First-principles data

crystal, symmetry, case, theory, remark, result, experiment
PbGa4O7, Pmn2_1, -, DFT (r2SCAN), -, atomic volume 14.5 Å³/atom, -
Ge5Si11, P1, (011) surface, DFT (r2SCAN), may be polar, specific surface energy 1.48 J m-2, -
Sc2NiSi, P2_1/m, -, DFT (r2SCAN), -, calculated VBM–CBM gap 0.00 eV, -
Hg3In2Te6, C2, -, DFT (r2SCAN), -, rigidity modulus 13 GPa; Young's modulus (Y) 34 GPa, -
CuBe2GaTe4, I-4, -, HSE06+D3, -, K_HSE06 64 GPa; shear modulus (HSE06) 37 GPa; elastic modulus E at the HSE06 level 92 GPa; vm 2.782 km/s; minimum single-crystal shear modulus G_min 24.7 GPa, -
Co2VSe3, P63/mmc, -, DFT (r2SCAN), -, formation energy -0.50 eV/atom, -
ErMnSi, Pnma, -, DFT (r2SCAN), -, formation energy -0.68 eV/atom, -
Mn2Rh, Cmcm, (001) surface, DFT (r2SCAN), -, specific surface energy 1.97 J m-2, -
Zr8Ru3Zn, P4/mmm, -, DFT (r2SCAN), -, magnetic moment per atom 0.00 μB per atom, -
Al2SiSe, I-42d, -, AFQMC on the volume (with the RPA's size correction), -, bulk modulus from auxiliary-field quantum Monte Carlo 66.2 GPa; AFQMC equilibrium volume 23.32 Å³/atom; ΔV/V (AFQMC − DFT) -0.5 %, -
La2Fe2Co15, R-3m, -, DFT (r2SCAN), -, max. atomic moment 2.94 μB; magnetization 1.41 T; spin polarization ratio at the Fermi energy (absolute value) 58 %; energy by which FM order is favored over the best competing order 118 meV per magnetic atom, -
Bi5Ru2O12, C2/m, -, "r²SCAN+DMFT at 600 K, paramagnetic", -, largest single-axis instantaneous local moment from dynamical mean-field theory 2.12 μB; paramagnetic DMFT band gap 0.0 eV, -
Bi3SbS6, P2_1/m, S vacancy, "the study of a defect (r²SCAN+rVV10, against HSE06's band edges)", -, "defect formation energy (DFE) with EF at the center of the band gap, under defect-favoring growth conditions 0.33 eV", -
PbCl2-type BaBrCl, -, (100) surface plane, r²SCAN+rVV10, -, specific surface energy 0.38 J m-2, -
DyCo3NiC, P6/mmm, -, DFT (r2SCAN), -, B0 186 GPa, -
Na6Be8O11, P-1, -, derived from diffusion Monte Carlo on cohesion (with LDA's fixed nodes) and from the RPA on formation and cohesion (on r²SCAN's orbitals), -, cohesive energy missed by the RPA 0.19 eV/atom, -
MgI2·2H2O, C2/m, -, r²SCAN+rVV10, -, atomic volume 17.2 Å³/atom, -
Y2MnFeO6, P2_1/c, -, r²SCAN+U, -, rigidity modulus 78 GPa, -
Mn3AlC, Pm-3m, -, DFT (r2SCAN), -, mass density 5.46 g cm⁻³; formation energy ΔEcp relative to the most competing phases -8 meV atom⁻¹; cohesive energy Ec 4.36 eV/atom; density of states at the Fermi energy 0.52 per eV per atom, -
Cs2Hg3I8, Cm, (010) surface, DFT (r2SCAN), perhaps lowered by a distortion, specific surface energy 0.07 J m-2, -
V4Si2C, Pbam, -, DFT (r2SCAN), -, magnetic moment per atom 0.00 μB per atom, -
Ti3ON, C2/m, -, DFT (r2SCAN), -, formation energy -1.94 eV/atom, -
Ag2PdO2, Immm, -, r²SCAN+rVV10, -, atomic volume 13.4 Å³/atom, volume 13.56 Å³/atom (diffraction)
BaSn3O4, P-62c, -, hybrid DFT (HSE06), -, elastic modulus E at the HSE06 level 54 GPa; rigidity modulus 21 GPa; incompressibility 38 GPa; Debye temperature (ΘD) 234.1 K, -